Calculated properties

Compound, Symmetry, Case, Functional, Result, measured
PrPd2In, P63/mmc, -, "r2SCAN+rVV10, from the Fermi surface", mean plasma frequency 4.80 eV, -
KMn4As3, P4/mmm, -, r2SCAN+rVV10, formation energy -0.55 eV per atom, -
Na2CuBi, Cmcm, -, r²SCAN, volume 25.7 Å³ per atom, -
Mo2Si3, I4/mmm, -, r2SCAN+rVV10, width of the hyperbolic range of photon energy 0.00 eV; chroma C* 6; lightness L* 69; redness a* 6; yellowness b* 0.00; least plasma energy over polarisations 4.53 eV, -
AgScSe2, Fd-3m, -, r2SCAN+rVV10, computed band gap 1.28 eV, -
La3PbN, Pm-3m, -, anisotropic Eliashberg theory in r2SCAN, superconducting temperature by anisotropic Eliashberg theory in r2SCAN 2.2 K, -
MgRh6P4, P-6m2, "wavelength: 633, thickness: 10", PBE, chroma C* 2; share of sunlight that a flat surface absorbs 49 %; transmittance of daylight through a film 10 nm thick 25 %; width of the hyperbolic range of photon energy 0.00 eV; contrast of the reflectance between polarisations at 633 nm 3 points; mean absorption of a small sphere in water from 400 to 700 nm 12.0 μm² per μm³, -
WS2, P63/mmc, -, "a calculation of masses (PBEsol's bands fitted to HSE06's, with spin-orbit coupling)", "mean hole mass in HSE06 0.54 mₑ; complexity factor of the holes in HSE06 1; density-of-states mass of the holes in HSE06 0.54 mₑ; hole mass in HSE06, in the lightest direction 0.47 mₑ; hole mass in HSE06, in the heaviest direction 0.73 mₑ; least vertical distance from the holes' band to the next, near its edge, in HSE06 0.85 eV", "WS2 (single layer, P63/mmc): hole mass = 0.4 m_e (monolayer, film, 110 K, ARPES)"